DFT results

formula & symmetry & functional & remark & ΔE$_{f}$ [eV atom⁻¹] & experimental value \\
\hline
tetragonal MgSn$_{4}$SeTe$_{4}$ & I4mm & PBEsol & - & -0.41 & - \\
orthorhombic InGa$_{3}$PAs$_{3}$ & Pmm2 & r²SCAN & - & -0.44 & - \\
Ti6Rh2MnCo3 & I4mm & r²SCAN & doubtful & -0.54 & - \\
tetragonal Ti$_{2}$NbZn$_{3}$ & P4/mmm & AM05 & doubtful: it includes the strain energy of another functional's geometry & -0.19 & - \\
VPd2Ag & P4/mmm & PBEsol & - & -0.18 & - \\
tetragonal BeAl$_{2}$SiN$_{4}$ & I$\bar{4}$2m & PBEsol & - & -1.39 & - \\
tetragonal Mg$_{3}$Sc$_{4}$Ta & P4/mmm & r²SCAN & - & 0.02 & - \\
hexagonal Sn$_{2}$CSi & P$\bar{6}$m2 & HSE06 & - & 0.73 & - \\
hexagonal Ag$_{3}$Sn & P6$_{3}$/mmc & PBEsol & - & -0.05 & Ag3Sn (Pmmn): formation enthalpy -18.8 kJ/mol (extrapolated from measurements at 327 to 427 K, at 298 K, by electromotive force measurements) \\
ceria (CeO2) & Fm-3m & LAK & - & -3.89 & formation enthalpy -1089 kJ/mol, or -3.763 eV/atom (298 K) \\
orthorhombic CuSnSb$_{2}$ & Cmmm & mBEEF & - & 0.09 & - \\
orthorhombic Ti$_{3}$Cu$_{2}$NiGaAl$_{2}$ & Amm2 & r²SCAN & - & -0.43 & - \\
Ba2LuBiO6 & Fm-3m & OFR2 & - & -2.55 & - \\
Zn2GaNO2 & Cmc21 & PBEsol & - & -1.17 & - \\
trigonal Y$_{3}$ScC$_{2}$S$_{2}$ & P3m1 & TPSS & doubtful: it includes the strain energy of another functional's geometry & -1.44 & - \\
Sr2CuAgAl4Si2 & C2 & r2SCAN+D3(BJ)-ATM & - & -0.34 & - \\
tetragonal YGa$_{2}$AlAs$_{4}$ & I$\bar{4}$2m & r²SCAN & - & -0.59 & - \\
orthorhombic Ti$_{2}$Al$_{5}$Ag & Amm2 & PET-OMat-S (machine-learned potential) & - & -0.30 & - \\
monoclinic La$_{3}$ScSe$_{4}$O$_{4}$ & C2 & MACE-MPA-0 (machine-learned potential) & - & -2.62 & - \\
trigonal Nb$_{2}$PtAl$_{3}$ & P3m1 & vdW-DF-cx & doubtful: it includes the strain energy of another functional's geometry & -0.22 & - \\
Nb3VC2Si2 & Pm & PBEsol & - & -0.55 & - \\
Li8Po3Te & Pm-3m & PBEsol & - & -0.89 & - \\
tetragonal Ti$_{2}$WNi & P4/mmm & PBEsol & - & -0.22 & - \\
hexagonal Ir$_{2}$Cu$_{3}$Al$_{3}$ & P$\bar{6}$2m & SevenNet-l3i5 (machine-learned potential) & - & -0.45 & - \\